Gd5Ru2O12 in C2/m by r2SCAN -> modulus of elasticity in shear 69 GPa, modulus of elasticity 182 GPa
zinc-blende ZnS, temperature: 300 by r2SCAN -> highest principal lattice thermal conductivity (LTC) at 300 K from an r2SCAN phonon BTE calculation 35.91 W m⁻¹ K⁻¹, κ_L (avg., isotopically pure, 300 K, r2SCAN-BTE) 40.37 W m⁻¹ K⁻¹, four-phonon (4ph) share of scattering among the phonons responsible for heat transport at 300 K from the Peierls–Boltzmann equation in r2SCAN 18.7 %, phonon mean free path at which the normalized cumulative κ_L reaches 0.5 (BTE with r2SCAN, T = 300 K) 288.2 nm, κ_lat along the a axis at 300 K from the phonon Boltzmann equation in r2SCAN 35.91 W m⁻¹ K⁻¹, BTE-calculated b-direction phonon thermal conductivity κ_ph at 300 K in r2SCAN 35.91 W m⁻¹ K⁻¹; vs measured: thermal conductivity 27 W/(m K) (300 K)
Mg3Nb2O8 in P2/c by PBE0 -> theoretical direct band gap 5.88 eV, theoretical band gap including spin-orbit coupling 5.74 eV, crystal density 4.34 g/cc, decomposition energy (negative if stable) 76 meV per atom
Y2VO5 in Pnma by r2SCAN -> formation enthalpy -3.48 eV atom⁻¹
calcite-type AlBO3 in R-3c by r2SCAN -> direction-averaged CLTE at 300 K (full QHA with r2SCAN) 5.4 ppm/K, r²SCAN fraction of the positive part of CTE(300 K) compensated by modes with γ_i < 0 0.00 %
Ba3Bi4O12 in Im-3m by PBEsol -> formation enthalpy -1.65 eV atom⁻¹
Ta2NbB2 in Cmmm by r2SCAN -> average volume per atom 12.6 Å³/atom
InPSe2S2 in P-4 by DD-r2SCANH with spin-orbit coupling -> minimum direct energy gap less the fundamental gap with the dielectric-dependent hybrid DD-r²SCANH 0.21 eV